Simulation summary

PBEsol gives HfMn<sub>6</sub>Sn<sub>6</sub> (space group P6/mmm, no. 191) (under uniaxial strain of -0.75% in the [0001] direction) a density of states within about 0.4 eV of the Fermi level of 0.546 states/eV per atom, a spin polarisation near the Fermi level of -2.44 %, a largest spin moment on one atom of 2.237 μB, an energy relative to the unstrained cell of 0.845 meV/atom and a uniaxial stress, positive in tension of -1.983 GPa. When unstrained HfMn6Sn6 (P6/mmm) is measured, the ordered moment is 2.18 μB (powder, for Mn, 2 K, neutron diffraction).

HSE06@PBE predicts that Al2SeS (space group P-6m2) (on the lattice of Ga2SeS) has a calculated band gap of 1.75 eV.

PBEsol gives LiBiHf<sub>2</sub>O<sub>6</sub> (space group I-42m, no. 121) an electron effective mass of 0.46 electron masses.

GFN1-xTB (tight binding) predicts that SnSi2Ge3 (space group Cm) (Cm order with 44% unlike pairs) has a bulk modulus of 70 GPa.

SevenNet-0 (machine-learned potential) gives ordered Sr<sub>0.5</sub>Ba<sub>0.5</sub>RuO<sub>3</sub> (space group Fm-3m, no. 225) a volume of 13.0 Å³ per atom.

r2SCAN predicts that WS<sub>3</sub> (space group P4/ncc, no. 130) has a calculated smallest direct gap of 1.005 eV.

HSEsol predicts that Ba<sub>3</sub>Ru<sub>2</sub>SnO<sub>9</sub> (space group Cmmm, no. 65) has a calculated band gap of 0.00 eV.

GFN1-xTB (tight binding) gives ordered W<sub>0.5</sub>Mo<sub>0.5</sub>Se<sub>2</sub> (space group P-3m1, no. 164) (+3% biaxial strain parallel to (0001), zero out-of-plane strain) (remark: doubtful: it relaxed to a cell whose proportions differ from the given one's by over 8%) a calculated band gap of 0.57 eV. Experimentally, W0.5Mo0.5Se2 (monolayer, P63/mmc) has an optical gap of 1.65 eV (monolayer, 12 K, photoluminescence).